DFT results

Q: What does DFT-LDA give for Cl2 In1 N2 V1 in Cm?
A: The V/N is 17.8 Å³ per atom.

Q: What does r2SCAN meta-GGA give for vacancy-ordered double perovskite Rb2SnBr6 in Fm-3m?
A: The V/N is 34.5 Å³ per atom.

Task: estimate the DFT (PBE) result for Cl5 I1 K2 Pb1 Sn1 in Pmmm.
Answer: V/N 38.7 Å³ per atom

Q: What does r2SCAN meta-GGA give for Cu1 Mg3 O4 in Pm-3m (under biaxial strain of +0.5% in the (001) plane)?
A: The V/N is 9.3 Å³ per atom.

Q: What does MACE-MPA-0 (machine-learned potential) give for Hf1 O4 Sn1 in P-421m?
A: The V/N is 12.6 Å³ per atom.

Task: estimate the SevenNet-0 (machine-learned potential) result for C3 Nb1 Ta1 Ti1 in P-3m1 (P = 2 GPa).
Answer: V/N 10.9 Å³ per atom

Q: What does PET-OMat-S (machine-learned potential) give for Pt2 Si3 Ta1 in Pmc21?
A: The V/N is 15.6 Å³ per atom.

Q: What does PET-OMat-S (machine-learned potential) give for B1 Hf4 N1 S2 in P-3m1?
A: The V/N is 15.2 Å³ per atom.

Task: estimate the PET-MAD-S 1.6 (machine-learned potential) result for In2AlNAs2 in P3m1 (at 4.5 GPa).
Answer: V/N 20.7 Å³ per atom

Task: estimate the r2SCAN meta-GGA result for melilite-type Sr2MgGe2O7.
Answer: V/N 14.9 Å³ per atom

Task: estimate the PET-OMat-S (machine-learned potential) result for cubic perovskite SrNbO3 (under biaxial strain of -1.5% in the (110) plane).
Answer: V/N 13.5 Å³ per atom
In experiments on unstrained SrNbO3 (Pnma), the volume is 13.07 Å³/atom (diffraction).

Task: estimate the r2SCAN meta-GGA result for hcp Ru in P63/mmc (+0.75% biaxial strain in the (10-10) plane).
Answer: V/N 13.7 Å³ per atom
Experiment gives unstrained Ru (P63/mmc) a volume of 13.55 Å³/atom (diffraction).